First-principles data

PBEsol run on ordered Ge0.8Si0.2 (space group Imma) finished: calculated band gap = 0.22 eV; vs measured: Ge0.8Si0.2 (alloy, Fd-3m): band gap = 0.86 eV (single crystal)
SCAN run on Lu2Pt8GaSb (space group R3m) finished: calculated band gap = 0.00 eV
HSE06@PBE run on Al5PAs4 (space group I-4) finished: calculated band gap = 2.10 eV
PBE run on wurtzite Si0.5Ge0.5 (space group P63mc) finished: calculated band gap = 0.36 eV; vs measured: Si0.5Ge0.5 (alloy, amorphous): optical gap = 1.45 eV (film, hydrogenated a-Si,Ge:H, about 50 at.% Ge, glow discharge, Tauc plot)
HSE06 run on PbTiO2S (space group Pmm2), pressure: 6 GPa finished: calculated band gap = 0.98 eV
PBE run on Cu2FeGeTe4 (space group I-42m), pressure: 4 GPa finished: calculated band gap = 0.00 eV
PBE+D3(BJ) run on mitrofanovite Pt3Te4, (0001) in-plane biaxial strain of +3%, no out-of-plane cell relaxation finished: calculated band gap = 0.00 eV; vs measured: unstrained Pt3Te4 (trigonal layered mitrofanovite, R-3m): band gap = 0 eV (metallic, no gap)
LDA run on ordered InSe0.5S0.5 (space group R3m) finished: calculated band gap = 0.46 eV
PBEsol run on zirconium silicate (ZrSiO4) (space group Pmc21) finished: calculated band gap = 4.47 eV; vs measured: ZrSiO4 (phase not stated): band gap = 6.5 eV
HSE06@PBE run on low cristobalite (silica), pressure: 12 GPa finished: calculated band gap = 7.91 eV; vs measured: SiO2 (amorphous, fused silica) at ambient pressure: band gap = 9.0 eV (298 K)
HSE06 run on CsLiAu2Cl6 (space group I-4m2), pressure: 4.5 GPa finished: calculated band gap = 0.00 eV
GW (G0W0@LDA) run on GeTe (space group P63mc) finished: calculated band gap = 0.45 eV; vs measured: GeTe (distorted rock salt, R3m): band gap = 0.6 eV
PBEsol run on Gd2Co7-type La2Ni7 finished: calculated band gap = 0.00 eV
HSE06@PBE run on InAlO3 (space group C2/m) finished: calculated band gap = 3.99 eV
HSE06@PBE run on InGaPAs (space group Pm), (100) in-plane biaxial strain of +3%, no out-of-plane cell relaxation (remark: doubtful: the step to a band edge, which was taken from another method's bands, may not hold here) finished: calculated band gap = 0.00 eV
PBE run on NaLiCu2Te2 (space group P-3m1) finished: calculated band gap = 0.82 eV